First-principles data

formula & space group & case & method & remark & bulk modulus [GPa] & expt. \\
\hline
sodium lithium tantalum oxide NaLiTa2O6 & R3 & - & MACE-MPA-0 (machine-learned potential) & - & 103 & - \\
ordered Sn0.25Si0.75C & P3m1 & - & GFN1-xTB (tight binding) & - & 198 & - \\
GaBP2 & Ima2 & - & DFT-PBEsol & - & 113 & - \\
niobium nitride NbN & P6_3mc & - & DFT-PBE & - & 226 & NbN (hexagonal epsilon-NbN, P63/mmc): bulk modulus = 360 GPa (powder, synchrotron XRD in diamond-anvil cell) \\
ordered InSe0.5S0.5 & P6_3mc & - & PBE+D3(BJ) & - & 30 & - \\
Ga2NAs & P-4m2 & - & DFT-PBEsol & - & 105 & - \\
InSbSe2Te & R3m & - & PET-OMat-S+D3(BJ) (machine-learned potential) & - & 39 & - \\
cubic GeTe & Fm-3m & - & DFT (LDA) & - & 58 & GeTe (R3m): bulk modulus = 49.9 GPa \\
ordered Sc0.875Ga0.125N & R-3m & - & PET-OMat-S (machine-learned potential) & - & 197 & - \\
ordered Cd0.5Hg0.5Se & Pmn2_1 & - & Stillinger-Weber (force field) & - & 53 & - \\
zinc-blende SiGe & F-43m & - & DFT-r2SCAN & - & 86 & - \\
GaBPAs & R3m & - & DFT-PBEsol & - & 100 & - \\
neodymium manganese oxide Nd2MnO4 & I4/mmm & - & SevenNet-0 (machine-learned potential) & doubtful: it relaxed to a cell whose proportions differ from the given one's by over 8% & 122 & - \\
CsCl-type RuSi & Pm-3m & - & SevenNet-l3i5 (machine-learned potential) & - & 278 & - \\
PdPtGeSi & Pm & - & PET-OMat-S (machine-learned potential) & - & 140 & - \\
indium aluminum arsenide In2AlAs3 & P3m1 & lattice fixed to that of In2AlSb3 & DFT-PBEsol & - & 18 & - \\
CsBa2AsCl2 & P-6m2 & - & MACE-MPA-0 (machine-learned potential) & - & 19 & - \\
ThOTe & P4/nmm & - & DFT-PBEsol & - & 101 & - \\
ordered Hf0.75Zr0.25N & Cmmm & lattice fixed to that of Hf3TiN4 & DFT-PBEsol & - & 345 & - \\
B2 YZn & Pm-3m & - & DFT (LDA) & - & 74 & bulk modulus = 64.2 GPa (single crystal, from single-crystal elastic constants) \\
W2SiC & P4/mmm & - & DFT-PBE & - & 244 & - \\
Hg4SSe2Te & Cm & - & PET-OMAD-S (machine-learned potential) & - & 48 & - \\
zinc blende BP & F-43m & - & DFT-PBE & - & 162 & bulk modulus = 165 GPa (cubic) \\
PdPt3 & Pm-3m & - & DFT-PBEsol & - & 270 & - \\